Task: estimate the HSE06 result for InAl2GaSb3As (space group Pm) (+2% biaxial strain in the (001) plane, other dimensions held).
Answer: calculated smallest direct gap 0.157 eV, E<sub>strained</sub> − E<sub>unstrained</sub> 9.866 meV/atom and mean in-plane normal stress in the tension-positive convention 2.407 GPa

Q: What does LDA give for Pb<sub>3</sub>SnSeTe<sub>2</sub>S (space group #25) (+1.6% biaxial strain in the (001) plane) (remark: doubtful: the gap is so narrow that the bands may be crossed or inverted)?
A: The calculated smallest direct gap is 0.048 eV.

Task: estimate the HSE06 result for LiSe (space group #194).
Answer: calculated smallest direct gap 1.185 eV

Task: estimate the evGW@r²SCAN result for BaSrO4 (space group C2/m) (at 16 GPa).
Answer: calculated smallest direct gap 5.125 eV and median energy of optical transitions 13.37 eV

Q: What does HSE06 give for La<sub>2</sub>AsPO<sub>8</sub> (space group #82) (+1% uniaxial strain along [100])?
A: The calculated smallest direct gap is 6.537 eV, the E<sub>strained</sub> − E<sub>unstrained</sub> is 0.435 meV/atom and the σ (uniaxial, tension positive) is 1.108 GPa.

Task: estimate the r2SCAN result for Ca<sub>2</sub>LaInCu<sub>2</sub>Se<sub>6</sub> (space group #6).
Answer: calculated smallest direct gap 0.559 eV

Q: What does M05-2X give for Mg<sub>5</sub>HgSSe<sub>5</sub> (space group #146)?
A: The calculated smallest direct gap is 5.130 eV.

In experiments on Al2Te3 (hexagonal, P63mc), the band gap is 2.2 eV.
Task: estimate the r2SCAN result for aluminum telluride (space group #109).
Answer: calculated smallest direct gap 2.327 eV

Q: What does HSE06 give for lutetium tantalate (space group #36) (+3% uniaxial strain along [001], other dimensions held)?
A: The calculated smallest direct gap is 5.357 eV.

Q: What does HISS give for MnAlB (space group #12) (+2.4% biaxial strain in the (001) plane)?
A: The calculated smallest direct gap is 1.077 eV, the E<sub>strained</sub> − E<sub>unstrained</sub> is 14.31 meV/atom and the mean in-plane normal stress in the tension-positive convention is 9.224 GPa.

Task: estimate the optB88-vdW result for Ga<sub>2</sub>ScAlO<sub>6</sub> (space group #12).
Answer: calculated smallest direct gap 1.958 eV

Q: What does HSEsol give for CaBeAsH (space group P3m1)?
A: The calculated smallest direct gap is 2.895 eV and the direction-averaged hole mass m<sub>h</sub> (harmonic mean) is 0.441 m_e.

Task: estimate the BLYP result for Ba<sub>2</sub>MgBi<sub>2</sub> (space group #36) (-2.4% uniaxial strain along [010], other dimensions held).
Answer: calculated smallest direct gap 0.653 eV

Task: estimate the HSE06 result for ordered YIn<sub>0.5</sub>Al<sub>0.5</sub>N<sub>2</sub> (space group #12).
Answer: calculated smallest direct gap 2.942 eV

Task: estimate the r²SCAN+D3(BJ) result for Sb7PS12 (space group Pm).
Answer: calculated smallest direct gap 0.939 eV

Task: estimate the DD-r²SCANH result for ScZrNO<sub>2</sub> (space group #24) (at 8 GPa).
Answer: calculated smallest direct gap 4.172 eV

Q: What does evGW@r²SCAN give for ordered Mg<sub>0.5</sub>Cd<sub>0.25</sub>Zn<sub>0.25</sub>O (space group #156) (+1.2% biaxial strain in the (0001) plane)?
A: The calculated smallest direct gap is 2.942 eV.

In experiments on unstrained SiC (cubic, F-43m), the smallest direct gap is 6.0 eV (300 K).
Q: What does HSE06 give for 87R-silicon carbide (+2.4% biaxial strain in the (0001) plane, other dimensions held)?
A: The calculated smallest direct gap is 4.052 eV, the E<sub>strained</sub> − E<sub>unstrained</sub> is 22.47 meV/atom and the mean in-plane normal stress in the tension-positive convention is 13.85 GPa.

Task: estimate the HSE06+D3 result for Bi3SbSe2Te4 (space group Pm).
Answer: calculated smallest direct gap 0.574 eV

When unstrained BiSCl (Pnma) is measured, the band gap is 1.9 eV (powder).
Task: estimate the PBE0@PBE result for bismuth sulfochloride (space group #62) (on the lattice of BiSBr).
Answer: calculated smallest direct gap 3.319 eV

Task: estimate the HSE06 result for PbB<sub>2</sub>ZrO<sub>6</sub> (space group #148) (at 4 GPa).
Answer: calculated smallest direct gap 5.587 eV

Task: estimate the SCAN0 result for Pb3In2O5Se (space group P4/mmm) (on the lattice of Ba3In2O5Se).
Answer: calculated smallest direct gap 1.552 eV

Q: What does GW (G0W0 from r²SCAN) give for C10HgMn2O10 (space group P-1) (+4.5% biaxial strain in the (010) plane, other dimensions held)?
A: The calculated smallest direct gap is 4.623 eV.

Task: estimate the DD-PBE0 result for C<sub>2</sub>Cl<sub>4</sub>N<sub>3</sub>P (space group #63) (at 4 GPa).
Answer: calculated smallest direct gap 5.701 eV